Simulation summary

Task: estimate the GGA-PBE result for cubic VCoSi [F-43m].
Answer: lowest optical phonon at the zone centre (negative if imaginary) 296.7 cm⁻¹

Q: What does DFT-LDA give for rhombohedral InAlAsSb [R3m] (on the lattice of GaAlAsSb)?
A: The lowest optical phonon at the zone centre (negative if imaginary) is 33.93 cm⁻¹.

Task: estimate the rVV10 result for CrSe2 [P63/mmc] (+2% biaxial strain in the (0001) plane).
Answer: lowest optical phonon at the zone centre (negative if imaginary) 31.08 cm⁻¹

Q: What does r²SCAN give for orthorhombic LuHf2Zr [Pmm2]?
A: The lowest optical phonon at the zone centre (negative if imaginary) is 75.25 cm⁻¹.

Task: estimate the GGA-PBE result for cubic perovskite KZnF3 [Pm-3m] (-2.4% uniaxial strain along [001], other dimensions held).
Answer: lowest optical phonon at the zone centre (negative if imaginary) 120.7 cm⁻¹, mean electronic relative permittivity 2.381, long-wavelength refractive index (mean over directions) 1.543 and birefringence (extraordinary less ordinary index) -0.001
Experimentally, unstrained KZnF3 (Pm-3m) has an electronic permittivity of 2.17 (single crystal, infrared reflectivity at room temperature) and a refractive index of 1.53 (at 589 nm).

Task: estimate the r²SCAN result for rhombohedral Al2NP [R3m] (-0.5% uniaxial strain along [1-100]).
Answer: lowest optical phonon at the zone centre (negative if imaginary) 161.6 cm⁻¹

Task: estimate the GGA-PBE result for tetragonal GePdO2 [P4/mmm].
Answer: lowest optical phonon at the zone centre (negative if imaginary) -292.6 cm⁻¹

Q: What does DFT-LDA give for Pb2ZrTiO6 [I4mm]?
A: The lowest optical phonon at the zone centre (negative if imaginary) is -31.75 cm⁻¹, the mean electronic relative permittivity is 6.959, the long-wavelength refractive index (mean over directions) is 2.638 and the birefringence (extraordinary less ordinary index) is -0.057.
Measurements on PbZr0.5Ti0.5O3 (alloy, P4mm) find a refractive index of 2.54 (film, ellipsometry at 633 nm). Measurements on PbZr0.5Ti0.5O3 (perovskite, P4mm) find an electronic permittivity of 5.64 (film, spectroscopic ellipsometry).

Task: estimate the PET-OMAD-S+D3(BJ) (machine-learned potential) result for hexagonal NaCdP [P63mc].
Answer: lowest optical phonon at the zone centre (negative if imaginary) 27.87 cm⁻¹

Task: estimate the SevenNet-0 (machine-learned potential) result for monoclinic IrPtNi2Si4 [Pm].
Answer: lowest optical phonon at the zone centre (negative if imaginary) 74.91 cm⁻¹

Task: estimate the PET-OMat-S (machine-learned potential) result for tetragonal Al3Sb2As [I-4m2].
Answer: lowest optical phonon at the zone centre (negative if imaginary) 63.71 cm⁻¹

Task: estimate the PET-OMat-S (machine-learned potential) result for orthorhombic SnGeO4 [Cmmm].
Answer: lowest optical phonon at the zone centre (negative if imaginary) 84.76 cm⁻¹

Task: estimate the r²SCAN result for hexagonal zirconium monosulfide [P63/mmc].
Answer: lowest optical phonon at the zone centre (negative if imaginary) 171.2 cm⁻¹

Task: estimate the WC result for tetragonal ScYN2 [P4/mmm].
Answer: lowest optical phonon at the zone centre (negative if imaginary) -129.9 cm⁻¹

Q: What does WC give for rutile germanium oxide [P42/mnm] (-0.8% uniaxial strain along [100])?
A: The lowest optical phonon at the zone centre (negative if imaginary) is 107.5 cm⁻¹.

Task: estimate the MACE-MPA-0 (machine-learned potential) result for trigonal HgMg3S3Se [P3m1].
Answer: lowest optical phonon at the zone centre (negative if imaginary) 32.17 cm⁻¹

Task: estimate the PET-OMat-S (machine-learned potential) result for tetragonal FePtNi [I4mm].
Answer: lowest optical phonon at the zone centre (negative if imaginary) 151.6 cm⁻¹

Q: What does r²SCAN give for half-Heusler MgNiBi (at 1 GPa)?
A: The lowest optical phonon at the zone centre (negative if imaginary) is 158.8 cm⁻¹.

Q: What does SevenNet-0 (machine-learned potential) give for trigonal Na2CoCrO4 [P-3m1]?
A: The lowest optical phonon at the zone centre (negative if imaginary) is 54.03 cm⁻¹.

Q: What does GGA-PBEsol give for tetragonal In2PAs [P-4m2]?
A: The lowest optical phonon at the zone centre (negative if imaginary) is 63.56 cm⁻¹.

Task: estimate the PET-MAD-S 1.6 (machine-learned potential) result for rhombohedral Na3AuI4 [R-3m].
Answer: lowest optical phonon at the zone centre (negative if imaginary) -33.29 cm⁻¹

Q: What does PET-MAD-S 1.6 (machine-learned potential) give for orthorhombic AgCu2Al [Imm2]?
A: The lowest optical phonon at the zone centre (negative if imaginary) is 72.53 cm⁻¹.

Task: estimate the MACE-MPA-0 (machine-learned potential) result for VIrSi2 [Pmc21].
Answer: lowest optical phonon at the zone centre (negative if imaginary) 56.52 cm⁻¹

Q: What does GFN1-xTB (tight binding) give for hexagonal-diamond germanium [P63/mmc] (+3.6% biaxial strain in the (10-10) plane)?
A: The lowest optical phonon at the zone centre (negative if imaginary) is 53.76 cm⁻¹.

Task: estimate the GGA-PBEsol result for tetragonal GaBSb2 [P-4m2].
Answer: lowest optical phonon at the zone centre (negative if imaginary) 59.27 cm⁻¹

Q: What does SevenNet-l3i5 (machine-learned potential) give for orthorhombic Li4PbSiP4 [Amm2] (remark: doubtful: it relaxed to a cell whose proportions differ from the given one's by over 8%)?
A: The lowest optical phonon at the zone centre (negative if imaginary) is -69.33 cm⁻¹.

Task: estimate the MACE-MPA-0 (machine-learned potential) result for AlB2-type hafnium diboride (-0.8% uniaxial strain along [0001]).
Answer: lowest optical phonon at the zone centre (negative if imaginary) 370.3 cm⁻¹

Task: estimate the rev-vdW-DF2 result for MoAs [I41md] (on the lattice of TaAs).
Answer: lowest optical phonon at the zone centre (negative if imaginary) 111.0 cm⁻¹

Q: What does GGA-PBE give for tetragonal Sr2HfTiO6 [I4/m]?
A: The lowest optical phonon at the zone centre (negative if imaginary) is -36.34 cm⁻¹.

Q: What does GGA-PBEsol give for Ni2AgAl [Fm-3m] (on the lattice of Ni2GaAl)?
A: The lowest optical phonon at the zone centre (negative if imaginary) is 206.0 cm⁻¹.

Task: estimate the PW91 result for Ni3B [R-3c].
Answer: lowest optical phonon at the zone centre (negative if imaginary) 81.76 cm⁻¹

Task: estimate the SevenNet-l3i5 (machine-learned potential) result for orthorhombic barium titanium oxide [Amm2] (+2.4% biaxial strain in the (100) plane).
Answer: lowest optical phonon at the zone centre (negative if imaginary) 136.0 cm⁻¹